formula & symmetry & system & functional & energy of formation [eV/atom] & experiment \\
\hline
europium copper scandium telluride EuCuScTe$_3$ & Cmcm, no. 63 & - & r²SCAN+rVV10 & -1.29 & - \\
barium tungsten nitride Ba$_3$WN$_4$ & P$\bar{4}$2$_1$c, no. 114 & nonmagnetic calculation & PBE & -0.79 & - \\
strontium platinum hydride Sr$_2$PtH$_4$ & I4/mmm, no. 139 & - & r2SCAN & -0.70 & - \\
europium tantalum tungsten oxide EuTaWO$_6$ & P4mm, no. 99 & - & r2SCAN & -2.90 & - \\
lead copper fluoride PbCuF$_3$ & P6$_3$, no. 173 & - & r²SCAN+rVV10 & -1.95 & - \\
barium mercury selenide BaHgSe$_2$ & Pnma, no. 62 & - & r²SCAN+rVV10 & -1.35 & - \\
NaRh$_2$O$_4$H & P$\bar{3}$m1, no. 164 & - & PBEsol & -1.05 & - \\
rubidium manganese chloride RbMn$_2$Cl$_6$ & I$\bar{4}$m2, no. 119 & - & r²SCAN+U & -1.57 & - \\
LaBiO$_2$Te & Cmcm, no. 63 & - & HSE06+D3 & -2.09 & - \\
Re-Be compound Re$_2$Be & I4/mmm, no. 139 & - & PBE & -0.08 & - \\
cesium potassium indium phosphide Cs$_2$KInP$_2$ & Ibam, no. 72 & - & HSE06 & -0.45 & - \\
Sc2RuSi2 & C2/m & - & PBE & -0.88 & - \\
CoICl & I2$_1$2$_1$2$_1$, no. 24 & - & r2SCAN & -0.64 & - \\
V-Ru-Ir-Ga compound V$_3$Ru$_2$Ir$_4$Ga$_3$ & Imm2, no. 44 & - & r2SCAN & -0.50 & - \\
pyrargyrite (silver thioantimonite) & R3c, no. 161 & - & HSE06 & -0.21 & formation enthalpy -141 kJ/mol (powder, 298 K, EMF with solid electrolyte) \\
Nb-In compound NbIn$_2$ & P4/nmm, no. 129 & - & r2SCAN & 0.09 & - \\
Sc-Fe-Ga compound ScFe$_6$Ga$_6$ & Immm, no. 71 & - & PBE & -0.31 & - \\
La$_6$Pb$_2$CN & Fm$\bar{3}$m, no. 225 & - & r2SCAN & -0.84 & - \\
K5Na3Pt4As8 & Pmm2 & - & r²SCAN+rVV10 & -0.58 & - \\
AgBeP & P4/nmm & - & HSEsol & -0.12 & - \\
AgAl(SO4)2 & C2/m & - & r2SCAN & -1.71 & - \\
K$_3$NCl$_6$ & C2/m, no. 12 & - & r2SCAN & -1.38 & - \\
lithium barium palladium silicide LiBaPdSi & P4/nmm, no. 129 & - & r2SCAN & -0.45 & - \\
barium nitride hydride (Ba$_2$NH) & R$\bar{3}$m, no. 166 & - & r²SCAN+rVV10 & -0.72 & - \\
zirconium niobium nitride ZrNb$_2$N$_4$ & P4/mmm, no. 123 & - & r2SCAN & -1.27 & - \\
Eu2PBr2 & P-3m1 & - & r²SCAN+rVV10 & -1.91 & - \\
lithium barium silver sulfide LiBaAgS$_2$ & P4$_2$/mmc, no. 131 & - & r2SCAN & -1.44 & - \\
Cd$_2$P$_3$Cl & C2/c, no. 15 & - & r²SCANh & -0.51 & - \\
titanium molybdenum ruthenium arsenide TiMo$_4$RuAs$_4$ & P4/m, no. 83 & - & r2SCAN & -0.25 & - \\
Li-Ba-Cd compound Li$_3$BaCd & Cm, no. 8 & - & r2SCAN & -0.11 & - \\
lithium metaaluminate (LiAlO$_2$) & P4$_1$2$_1$2, no. 92 & - & PBE & -2.72 & formation enthalpy -1188.7 kJ/mol (γ, 298.15 K, solution calorimetry) \\
Si$_2$P$_2$S & Cc, no. 9 & - & HSEsol & -0.31 & - \\